First-principles data

Calculations on Zn₅MgO₆ (space group P-3m1) with hybrid DFT (HSE06) yield a calculated band gap of 3.1 eV. With r2SCAN+D3(BJ), we obtain for HfZrS3Te (space group P3m1) (-0.75% biaxial strain in the (0001) plane) a strain normal to the (0001) plane of 0.339 %. Calculations on Na3LiH4 (space group Pm-3m) with DFT-PBEsol yield a density of 1.325 g/cm³, a mean distance to the nearest neighbour of 2.322 Å, a lattice constant a of 4.644 Å, a mean distance from Li to its 6 nearest neighbours of 2.322 Å and a mean distance from Na to its 6 nearest neighbours of 2.322 Å. With PET-MAD-S 1.6+D3(BJ) (machine-learned potential), we obtain for Sn₃ZrS₇Se (space group P3m1) (+3.38% shear strain between [11-20] and [1-100]) a lowest optical phonon at the zone centre (negative if imaginary) of 19.16 cm⁻¹. Calculations on Ti2Ge2O7 (space group C2/m) (on the lattice of Ti2Si2O7) with DFT (r2SCAN) (remark: doubtful: it relaxed to a cell whose proportions differ from the given one's by over 8%) yield a largest spin moment on one atom of 0.772 μB. Calculations on Cu₂AuSbS₄ (space group I-42m) with DFT (r2SCAN) yield a density of states within about 0.2 eV of the Fermi level of 0.087 states/eV per atom. With DFT (r2SCAN), we obtain for Zn₄Hg₂S₃Te₃ (space group P3m1) a density of 6.062 g/cm³, a mean distance to the nearest neighbour of 2.496 Å, a lattice constant a of 4.176 Å, a lattice constant c of 20.71 Å and a mean distance from the Hg site to its 4 nearest neighbours of 2.671 Å. With SevenNet-0+D3(BJ) (machine-learned potential), we obtain for ZrBaN₂ (space group I-42d) an elastic constant C44 of 33.31 GPa, a Poisson's ratio (Hill average) of 0.373, a longitudinal speed of sound in a polycrystal of 4.119 km/s, a transverse speed of sound in a polycrystal of 1.853 km/s and an elastic Debye temperature of 230.1 K. Calculations on digallium triselenide (Ga₂Se₃) (space group I4₁md) (+2.4% biaxial strain in the (001) plane, other dimensions held) with DFT (r2SCAN) yield a static dielectric constant of 8. Calculations on Al2BP2As (space group P3m1) (+0.5% biaxial strain in the (0001) plane) with DFT (r2SCAN) yield a calculated smallest direct gap of 1.464 eV. Calculations on Ge₃Si₂C (space group P3m1) (+1% biaxial strain in the (10-10) plane) with hybrid DFT (HSE06) yield a density of states within about 0.2 eV of the Fermi level of 0.040 states/eV per atom, an energy relative to the unstrained cell of 2.476 meV/atom and a mean in-plane stress, positive in tension of 2.176 GPa. Calculations on Pb3CdSe4 (space group C2/m) (-1.5% biaxial strain in the (010) plane) with SevenNet-0 (machine-learned potential) yield an energy relative to the unstrained cell of 2.829 meV/atom and a mean in-plane stress, positive in tension of -1.104 GPa. With OFR2, we obtain for Sr2Ir (space group Fm-3m) a density of states within about 0.4 eV of the Fermi level of 0.682 states/eV per atom. Calculations on TiHfS₄ (space group P-3m1) with r2SCAN+D3(BJ) yield a volume of 21 Å³ per atom. With hybrid DFT (HSE06), we obtain for B₂NP (space group Pmn2₁) (at 3 GPa) a calculated smallest direct gap of 1.644 eV. Calculations on RbAgO2 (space group Pmmm) with hybrid DFT (HSE06) yield a calculated smallest direct gap of 2.855 eV. Calculations on Nb₃HfC₄ (space group Pm-3m) with DFT (r2SCAN) yield a phonon-limited resistivity at 300 K of 26 μΩ cm. With DFT (LDA), we obtain for WMoTa₁₀ (space group C2/m) (-1.5% biaxial strain in the (001) plane) a calculated band gap of 0.0 eV. With WC, we obtain for MnAl2 (space group P4/mmm) a magnetic moment of 0.4 μB per atom. With hybrid DFT (HSE06), we obtain for BaSi2 (space group P4332) (+2% biaxial strain in the (111) plane, other dimensions held) a calculated smallest direct gap of 0.386 eV, an energy relative to the unstrained cell of 8.861 meV/atom and a mean in-plane stress, positive in tension of 2.675 GPa. Measurements on BaSi2 (Pnma) find a smallest direct gap of 1.39 eV (film, 500 nm, 295 K, direct absorption edge from photocurrent spectrum). With DFT-PBEsol, we obtain for TaSrN₂ (space group R-3m) a volume of 13 Å³ per atom. Calculations on CsRbCaCl4 (space group I4mm) (-1.2% biaxial strain in the (001) plane) with DFT (r2SCAN) (remark: without LO-TO splitting) yield a highest zone-center phonon of 315 cm⁻¹. With PET-OMat-S (machine-learned potential), we obtain for Al₃PAs₂ (space group Imm2) a bulk modulus of 72 GPa. Calculations on CaAl2Si2O8 (space group P-3) with DFT-PBEsol yield an elastic constant C33 of 159.4 GPa, an elastic constant C44 of 35.96 GPa, a Poisson's ratio (Hill average) of 0.305, a longitudinal speed of sound in a polycrystal of 7.710 km/s, a transverse speed of sound in a polycrystal of 4.085 km/s and an elastic Debye temperature of 580.2 K. Experimentally, CaAl2Si2O8 (Ca-feldspar, P-1) has a longitudinal speed of sound of 7.05 km/s. Experimentally, CaAl2Si2O8 (P-1) has a Debye temperature of 546 K (298 K, from elastic constants). Experimentally, CaAl2Si2O8 (anorthite, P-1) has a Poisson's ratio of 0.29 (298 K, average over crystal directions). Experimentally, CaAl2Si2O8 (plagioclase, P-1) has a transverse speed of sound of 3.85 km/s (polycrystal). With PBEsol+DMFT, we obtain for MoW₃S₃Se₅ (space group P3m1) (-2% biaxial strain in the (0001) plane) a largest lasting moment of a d shell in the paramagnet of 0.000 μB and a largest instantaneous moment of a d shell of 1.743 μB. With PET-OMAD-S (machine-learned potential), we obtain for GaAl₂In₅N₈ (space group Cm) a highest zone-centre vibration of the computed cell of 697.1 cm⁻¹ and an energy of mixing from In5Al3N8 and In5Ga3N8 in the Cm structure of 0.262 meV/atom. Calculations on InCu₂Mg₃ (space group P4/mmm) (on the lattice of Mg3Au2In) with hybrid DFT (HSE06) (remark: without LO-TO splitting) yield a highest zone-center phonon of 268 cm⁻¹. With M11, we obtain for Zn₄S₂SeTe (space group P3m1) a calculated band gap of 6.0 eV. With DFT (r2SCAN), we obtain for NiPtGeSi (space group Pmn2₁) a density of states within about 0.2 eV of the Fermi level of 0.276 states/eV per atom. Calculations on Hg₃CdMgS₅ (space group R3m) (-3% biaxial strain in the (10-10) plane) with DFT-PBEsol yield a lowest optical phonon at the zone centre (negative if imaginary) of 17.01 cm⁻¹. With LAK, we obtain for Si₅Sn (space group P3m1) a volume of 23 Å³ per atom. With DFT-PBEsol, we obtain for WC-type NbN (space group P-6m2) (at 5 GPa) a density of states within about 0.2 eV of the Fermi level of 0.124 states/eV per atom, a shear modulus (Hill average) of 237.2 GPa, a Young's modulus (Hill average) of 583.5 GPa, an elastic constant C11 of 634.0 GPa, an elastic constant C12 of 238.9 GPa and an elastic constant C13 of 164.7 GPa. Measurements on NbN (hexagonal epsilon, P63/mmc) at ambient pressure find a shear modulus of 201 GPa (ceramic, 300 K, ultrasonic measurements). Measurements on NbN (hexagonal) at ambient pressure find a Young's modulus of 480 GPa.